DFT results

NbPt<sub>2</sub> [Immm] ((001) in-plane biaxial strain of -1.6%) was studied in PET-MAD-S 1.6 (machine-learned potential), where its lowest optical phonon at the zone centre (negative if imaginary) equals 104.9 cm⁻¹.

massicot (lead monoxide) ((100) in-plane biaxial strain of +0.5%) was studied in DFT (LDA), where its volume equals 18 Å³ per atom. Experiment gives unstrained PbO (Pbcm) a volume of 19.22 Å³/atom (diffraction).

Ti2CuAl [Amm2] was studied in vdW-DF3-opt2, where its density of states within about 0.2 eV of the Fermi level equals 1.230 states/eV per atom and its mean Fermi velocity equals 1.895 10⁵ m/s.

Within rVV10, SnCdTe2 [P3m1] is found to have a lowest optical phonon at the zone centre (negative if imaginary) of 13.65 cm⁻¹.

Al4SiGe3P4 [Cm] (-1% biaxial strain in the (001) plane) was studied in DFT-r2SCAN (remark: doubtful), where its static permittivity equals 11.

MgZnGe<sub>2</sub>O<sub>6</sub> [C2/c] was studied in MACE-MPA-0 (machine-learned potential), where its transverse speed of sound in a polycrystal equals 2.968 km/s and its elastic Debye temperature equals 427.8 K.

Within vdW-DF2, Rb2Mg2H4ClF [I4/mmm] is found to have a volume of 17 Å³ per atom.

Within DFT (LDA), MoSi2-type Au<sub>2</sub>Al [I4/mmm] (remark: without LO-TO splitting) is found to have a top optical phonon of 219 cm⁻¹.